First-principles data

Compound; Space group; System; Theory; Remark; Result; experiment
trigonal Pb2GeBr6; P-31m, no. 162; free-standing 2D crystal, 1L nanosheet; hybrid DFT (HSE06); -; CBM effective mass 0.32 m₀; -
monoclinic Ti2CoCu3Al2; Pm, no. 6; Hg_Al (5-fold site), sublattice concentration 1/8; r2SCAN-L; -; electronic DOS in a window of about ±0.4 eV centered on the Fermi energy 0.691 states/eV per atom; -
trigonal RbLiRhF6(11-20) surface; P312, no. 149; 10.5 Å thick; hybrid DFT (HSE06); -; maximum site-projected spin moment 0.582 μ_B; -
hexagonal cobalt monoxide; P63mc, no. 186; -; DFT-PBEsol; not the ground state; atomic volume 9.2 Å3/atom; CoO (Fm-3m): volume 9.68 Å³/atom (diffraction)
WMo3Se8; P-6m2; Cl substituting for Se (site 2 of 4), 12.5% Cl; DD-RSH-CAM; doubtful: the moment doesn't fit the electron count, so bands are partly filled on this k-mesh; "calculated HOMO-LUMO energy gap ΔEHL 0.000 eV; net spin magnetisation per cell 0.600 μ_B; maximum site-projected spin moment 0.528 μ_B"; -
trigonal ThPtAl; P31m, no. 157; V_Pt⁰ (6-fold site), 54-atom supercell; DFT-PBEsol; -; electronic DOS in a window of about ±0.4 eV centered on the Fermi energy 0.594 states/eV per atom; -
RbAgSiF6; P312; neutral Rb interstitial, 27-atom cell; SCAN; -; "calculated max. energy gap near EF 3.114 eV; calculated HOMO-LUMO energy gap ΔEHL 0.000 eV"; -
AgZn2AlSe4; Pm; -; DFT-PBEsol; -; atomic volume 23.4 Å3/atom; -
C15 TiCr2; -; -; DFT-PBEsol; -; electronic DOS in a window of about ±0.4 eV centered on the Fermi energy 0.653 states/eV per atom; -
cubic YGaF6(001) surface; Fm-3m, no. 225; 8.1 Å thick; DFT-PBEsol; -; surface energy σ 0.61 J/m^2; -
cubic PdZn3(111) surface; Pm-3m, no. 221; 8.8 Å thick; DFT-PBEsol; -; surface energy σ 1.11 J/m^2; -
Y4SeS2; R-3m; -; PET-OMAD-S (machine-learned potential); -; lowest optical phonon frequency at Γ (imaginary shown as negative) 70.55 cm-1; -